DFT results

According to rev-vdW-DF2, lead(II) oxide (PbO) [Pmn2_1] (-1.6% biaxial strain parallel to (010)) has a longest Pb–neighbour distance in the first coordination sphere of 2.459 Å and an εzz (z normal to the (010) plane) of 1.178 %.
At the DFT (r2SCAN) level, In2GeSiO7 [Cm] (+1.5% biaxial strain in the (001) plane) shows a cell parameter a of 6.757 Å, a b-axis lattice constant of 8.878 Å, a unit-cell parameter c of 4.776 Å, a density of 5.267 g/cm3, a mean nearest-neighbour (NN) spacing of 1.760 Å and a shortest O–X distance (X in the first shell) of 1.612 Å.
According to SCAN, Ru4GeSi3 [R3] (remark: doubtful: the gap is so narrow that the bands may be inverted) has a hole effective mass (harmonic mean over directions) of 1.496 m₀.
According to SevenNet-l3i5 (machine-learned potential), In4GaNAs4 [I4mm] has a ΔHf of 0.1 eV atom⁻¹.
At the DFT (PBE) level, ScB4N5 [R3m] shows a mean atomic volume of 7 Å³ per atom.
According to DFT (PBE), MnZrO3 [R3c] (-1% biaxial strain in the (0001) plane) has a theoretical band-gap energy of 1.9 eV.
At the PET-OMAD-S (machine-learned potential) level, RuCo2PdSi8 [P4/mmm] shows a mean atomic volume of 14 Å³ per atom.
At the PET-OMat-S (machine-learned potential) level, Na3Cr3GeO8 [P2/m] (+1% uniaxial deformation along [010]) shows a mean atomic volume of 11 Å³ per atom.
According to PW91, lead chloride (PbCl2) [Fm-3m] (-3% uniaxial deformation along [110]) has a theoretical minimum vertical band gap of 3.960 eV. In experiments on unstrained PbCl2 (orthorhombic, Pnma), the band gap is 4.88 eV (298 K).
According to PBE+D3, NaH4GaO4 [P2/m] has a ΔHf of -1.3 eV atom⁻¹.
At the HSEsol level, InGaO3 [R32] shows a theoretical minimum vertical band gap of 3.066 eV. As measured, InGaO3 (β-Ga2O3 type, C2/m) has a band gap of 3.3 eV (approximate).
At the PBE+U level, Mn2WO6 [Cmce] shows a ΔHf of -1.9 eV atom⁻¹.
At the DFT (PBEsol) level, Mn2HfTiO6 [R3] (biaxially strained by +1% in the (0001) plane, cell otherwise fixed) shows a theoretical band-gap energy of 0.9 eV.
At the rev-vdW-DF2 level, ReSSe [R3m] shows a bulk elastic modulus of 48 GPa.
According to DFT (LDA), MgZnSe2 [P3m1] (P3m1-ordered, unlike-pair fraction 12%) (remark: doubtful: it includes the strain energy of another functional's geometry) has a ΔHf of -0.9 eV atom⁻¹.
At the DFT (PBEsol) level, a two-dimensional crystal of gallium(II) sulfide (GaS) (under an in-plane biaxial strain of -3%) shows a geometric thickness (center to center of the outermost atoms) of 4.704 Å and a longest Ga–neighbour distance in the first coordination sphere of 2.431 Å.
At the DFT (r2SCAN) level, RuB2 [Pmmn] (+1.6% biaxial strain in the (001) plane) shows a mean atomic volume of 9 Å³ per atom. Measurements on unstrained RuB2 (Pmmn) find a volume of 8.97 Å³/atom (diffraction).
According to PBEsol0, NaCl-type barium sulfide (pressure: 1 GPa) has a theoretical band-gap energy of 3.8 eV. Measurements on BaS (Fm-3m) at ambient pressure find a band gap of 4.0 eV.
According to DFT (r2SCAN), Ca2TaSnO6 [P4/mmm] has a DOS within ~0.2 eV of EF of 0.389 states/eV per atom.
According to DFT (PBEsol), InGaAlSb3 [Imm2] (-1% biaxial strain parallel to (100)) has a cell parameter a of 4.465 Å, a b-axis lattice constant of 4.397 Å, a unit-cell parameter c of 18.51 Å, a density of 5.271 g/cm3, a mean nearest-neighbour (NN) spacing of 2.676 Å and a shortest Al–X distance (X in the first shell) of 2.654 Å.
At the SevenNet-0 (machine-learned potential) level, GeSn2N4 [R3m] shows a mean atomic volume of 13 Å³ per atom.
At the DFT (PBEsol) level, Ga3AlN2P2 [Cm] (shear strain of +0.75% between the [010] and [100] directions) shows a DOS within ~0.2 eV of EF of 0.085 states/eV per atom, an elastic strain energy of 0.126 meV/atom and a shear stress of 0.345 GPa.
At the PET-OMat-S (machine-learned potential) level, Rb2KVF6 [Fm-3m] (-1.2% uniaxial strain along [111]) shows an elastic strain energy of 0.239 meV/atom and a uniaxial stress (+ tensile, − compressive) of -0.342 GPa.
At the WC level, Sr2ZrVO6 [P4/mmm] (+3% biaxial strain parallel to (001)) shows a Fermi-level density of states of 0.265 states/eV per atom, a degree of spin polarisation around EF of 100 % and a maximum atom-resolved spin moment of 0.963 Bohr magnetons.
According to WC, YScO3 [R-3c] has an electron band mass of 0.63 m₀.
According to DFT (PBE), CaMgGeSe3 [P-6] has a ΔHf of -0.9 eV atom⁻¹.
According to SevenNet-0 (machine-learned potential), BiIn2GaSe6 [R3] has a stiffness matrix element C44 of 6.99 GPa.
According to SevenNet-0 (machine-learned potential), MgAl [P2/m] has a mean atomic volume of 20 Å³ per atom.
According to PET-OMAD-S+D3(BJ) (machine-learned potential), TlGaSSe [P-6m2] has a mean atomic volume of 24 Å³ per atom.
According to DFT (LDA), Zr2Fe3Ge [P6_3/mmc] (-1.2% biaxial strain parallel to (0001)) has a net magnetization of 0.6 μB per atom.
According to RPBE, cadmium metasilicate (CdSiO3) [R-3c] has a ΔHf of -1.6 eV atom⁻¹. In the lab, CdSiO3 (phase not stated) shows a formation enthalpy of -284.5 kcal/mol, or -2.467 eV/atom (298 K).
At the DFT (PBE) level, B2 AuZn shows a cell parameter a of 3.187 Å, a density of 13.46 g/cm3, a mean nearest-neighbour (NN) spacing of 2.760 Å, a shortest Au–X distance (X in the first shell) of 2.760 Å and a longest Au–neighbour distance in the first coordination sphere of 2.760 Å. Experiment gives AuZn (Pm-3m) a = 3.151 Å (single crystal, 286 K, X-ray diffraction).